Zn8S7Se (P3m1) by MACE-MPA-0 (machine-learned potential) => volume 20.6 Å³ per atom
trigonal Ga₃AlAs₄ (P3m1) by MACE-MPA-0 (machine-learned potential) => volume 23.7 Å³ per atom
4H-SiC, under biaxial strain of +1.5% in the (0001) plane by PET-OMat-S (machine-learned potential) => volume 10.8 Å³ per atom [experimental value: unstrained SiC (24-layer polytype, R3m): volume = 10.37 Å³/atom (diffraction)]
tetragonal RbLi₂PbSe₄ (I4mm) by LDA => volume 22.9 Å³ per atom
ZrVN2 (Pmm2) by PBE => volume 10.6 Å³ per atom
orthorhombic InHgO (Cmme) by PBE => volume 23.8 Å³ per atom
orthorhombic Li₂La₂PbSi₂ (Cmc2₁) by PET-OMat-S (machine-learned potential) => volume 23.4 Å³ per atom
ZnGa4 (Ccce) by PBE => volume 18.9 Å³ per atom
Cs2PtI6 (Fm-3m), -2.4% biaxial strain in the (001) plane by PBEsol => volume 38.9 Å³ per atom [experimental value: unstrained Cs2PtI6 (Fm-3m): volume = 38.59 Å³/atom (diffraction)]
monoclinic MgCdCo₄O₆ (Cm) by CHGNet 0.3.0 (machine-learned potential) (remark: not the ground state) => volume 13.0 Å³ per atom
cubic ZrGa₃ (Pm3̄m) by r2SCAN => volume 17.1 Å³ per atom [experimental value: ZrGa3 (I4/mmm): volume = 17.21 Å³/atom (diffraction)]
calcite-type MgCO₃ by r2SCAN => volume 9.3 Å³ per atom [experimental value: volume = 9.32 Å³/atom (diffraction)]
tetradymite-type Bi₂SeTe₂ (R3̄m) by LDA => volume 30.5 Å³ per atom
FeNiTi2O6 (R3) by PET-OMat-S (machine-learned potential) => volume 10.6 Å³ per atom
orthorhombic Nb₂Ti₆Si₇Ge (Pmmm), under 2 GPa by r2SCAN => volume 14.8 Å³ per atom
cubic ZnSc₂O₄ (Fd3̄m), under biaxial strain of -1% in the (001) plane by PET-OMAD-S (machine-learned potential) => volume 11.6 Å³ per atom